compound	symmetry	system	method	calculated band gap [eV]	measured
Ga2AlP3	C222	-	optB86b-vdW	1.60	-
BiSbSe2Te	P2_1/m	-	HSE06+D3(BJ)	0.69	BiSbSe2Te (alloy, R-3m): band gap 0.16 eV (300 K, onset of infrared transmittance)
S2SeZn3	Cmc2_1	-	GW (G0W0@HSE06)	3.71	-
NbTaV3	Cm	-	MS0	0.00	-
CsCuC2	P4/mmm	-	HSE06	2.96	-
P2Se	P21/m	+0.75% biaxial strain in the (001) plane	HSE06+D3(BJ)	0.51	-
CdPtRhZn	Pmmm	at the lattice parameters of RhPtZnIn	HSE06	0.00	-
In2O3	Pnma	-	evGW0@r²SCAN	1.20	In2O3 (Ia-3): optical gap 3.7 eV
tetragonal lanthanum vanadate	-	-	HSE06	4.53	LaVO4 (P21/c): optical gap 3.4 eV (roughly, from a Tauc plot that assumes an indirect gap, at room temperature, by diffuse reflectance, on a polycrystal)
ordered RuSi0.5Ge1.5	P3m1	at the lattice parameters of Sn2SiGe3	HSE06	0.00	-
MgPb2SnTe4	R3m	-	LDA	0.19	-
Br6CaIn2Pb	R3	-1.5% strain applied along the [0001] axis	sX-LDA	3.33	-
CsCaLaI6	P312	-	HSE06	4.64	-
calcium metatantalate	C2/m	-	DD-r²SCANH	7.10	CaTa2O6 (phase not stated): band gap 4.0 eV
HfS6TiZr	P3m1	-0.75% strain applied along the [11-20] axis	HLE17	0.55	-
Au2PdSn	I-4m2	-	WC	0.00	-